Calculated properties

SevenNet-l3i5 (machine-learned potential) run on O4 Pd1 Tc1 in P2_1/c (remark: without LO-TO splitting) finished: highest Γ-point phonon frequency = 670 cm-1
DFT-LDA run on Mg6MnO8 in Fm-3m, +1% uniaxial strain along [001] finished: total magnetic moment per atom = 0.20 μ_B/atom
r2SCAN meta-GGA run on Co1 Ru2 Si1 in F-43m finished: density of states within about 0.2 eV of the Fermi energy = 0.549 states/eV per atom, ⟨vF⟩ = 3.839 10⁵ m/s, spin polarization near the Fermi level = 1.77 %, largest atomic spin magnetic moment = 1.782 Bohr magnetons
DFT (PBEsol) run on C1 Ti2 in P-3m1, cell parameters taken from CV2 finished: density of states within about 0.2 eV of the Fermi energy = 0.568 states/eV per atom, ⟨vF⟩ = 2.989 10⁵ m/s, Voigt–Reuss–Hill shear modulus = 104.3 GPa, polycrystalline Young's modulus (Hill) = 278.5 GPa, elastic stiffness c11 = 584.1 GPa, elastic stiffness c12 = 165.0 GPa
HSE06 hybrid DFT run on La2 Pd1 in R-3m finished: calculated E_gap = 0.00 eV
PET-MAD-S 1.6+D3(BJ) (machine-learned potential) run on Ba1 Li1 Sc1 Te3 in P2_1/m finished: formation enthalpy = -1.64 eV per atom
r2SCAN+rVV10 run on As1 B2 Ga2 N3 in R3m finished: calculated E_gap = 0.00 eV
HSE06 hybrid DFT run on B3 In2 N5 in I-4m2, pressure: 2 GPa finished: electron effective mass = 0.31 mₑ
r2SCAN meta-GGA run on Cs2PbF6 in Fm-3m finished: average volume per atom = 21.9 Å³ per atom
HSE06 hybrid DFT run on V6SnPb in Pm-3, on the lattice of V6AlSn (remark: doubtful: the cells may be in different spin or electronic states, so their differences needn't come from the stated change) finished: density of states within about 0.2 eV of the Fermi energy = 0.753 states/eV per atom, Voigt–Reuss–Hill shear modulus = 37.69 GPa, polycrystalline Young's modulus (Hill) = 107.3 GPa, elastic stiffness c11 = 430.9 GPa, elastic stiffness c12 = 137.6 GPa, elastic stiffness c44 = 7.55 GPa
SevenNet-l3i5 (machine-learned potential) run on Ni1 Si2 in Fm-3m, under biaxial strain of +0.75% in the (001) plane finished: minimum optical phonon frequency ω_min at the Γ point (imaginary modes negative) = 260.6 cm-1
r2SCAN meta-GGA run on Co2 Ga1 Ir2 Mg1 Ti2 in P-4m2 finished: total magnetic moment per atom = 0.13 μ_B/atom
DFT (PBEsol) run on Sc4RuCo in P4/mmm, +0.5% biaxial strain in the (001) plane finished: average volume per atom = 18.9 Å³ per atom
optB88-vdW run on Ti2SnSi3C6 in P1 (remark: doubtful: it includes the strain energy of another functional's geometry) finished: formation enthalpy = 0.40 eV per atom
RPA@r2SCAN run on TiNiCu2 in F-43m finished: energy difference ΔE with respect to the P4/nmm phase = 25.30 meV per atom
r2SCAN meta-GGA run on Mn2 O6 Ti1 Zn1 in R3, under biaxial strain of -0.75% in the (0001) plane (remark: doubtful) finished: hole effective mass (harmonic mean over directions) = 2.582 mₑ
DFT-LDA run on Hf4Fe3Ir in P4/mmm finished: calculated E_gap = 0.00 eV
LDA (VWN) run on RuPd3 in Pm-3m (remark: doubtful) finished: ⟨vF⟩ = 3.236 10⁵ m/s
BLYP run on Ba3 Fe2 Ge1 O9 in P-3m1 finished: total magnetic moment per atom = 0.53 μ_B/atom
PET-OMat-S (machine-learned potential) run on Co1 Fe1 Sn2 Zr2 in P42_12 finished: minimum optical phonon frequency ω_min at the Γ point (imaginary modes negative) = 63.11 cm-1
PBEsol0 run on Hf1 S3 Se3 Sn2 in R3 finished: calculated E_gap = 1.77 eV
AK13 run on BeZnSiGeAs4 in P1 (remark: doubtful) finished: electron effective mass = 0.24 mₑ
PBEsol+D3 run on Al1 Ga1 N1 Sb1 in P3m1 finished: density of states within about 0.2 eV of the Fermi energy = 0.322 states/eV per atom, ⟨vF⟩ = 5.153 10⁵ m/s
DFT (PBEsol) run on IrGa2 in Fm-3m finished: average volume per atom = 16.8 Å³ per atom [experiment: IrGa2 (Cmcm): volume 15.32 Å³/atom (diffraction)]
PET-OMAD-S (machine-learned potential) run on Ag12In3Sn in Im-3m finished: minimum optical phonon frequency ω_min at the Γ point (imaginary modes negative) = 58.81 cm-1
MACE-MPA-0 (machine-learned potential) run on Al1 Ca1 In2 Mg1 in I-4m2 finished: average volume per atom = 25.8 Å³ per atom
HSE06 hybrid DFT run on Al1 B1 Ga3 Sb5 in R3m, under biaxial strain of +1% in the (0001) plane finished: average volume per atom = 27.2 Å³ per atom
HSEsol run on TiCu2Al in P63/mmc, +1.5% biaxial strain in the (0001) plane finished: density of states within about 0.2 eV of the Fermi energy = 0.252 states/eV per atom
r2SCAN+D4 run on C2H8BrN in C2/m finished: formation enthalpy = -0.35 eV per atom
r2SCAN+rVV10 run on As4 Ba1 Ca1 Mn8 in P2/m (remark: doubtful: the cells may be in different spin or electronic states, so their differences needn't come from the stated change) finished: total magnetic moment per atom = 2.36 μ_B/atom
r2SCAN+D4 run on C6H6In2I2Se4 in P-1, pressure: 1 GPa (remark: doubtful) finished: hole effective mass (harmonic mean over directions) = 3.236 mₑ
PET-OMAD-S (machine-learned potential) run on Ag1 Ba1 Sc1 Te3 in Cmcm finished: minimum optical phonon frequency ω_min at the Γ point (imaginary modes negative) = 36.55 cm-1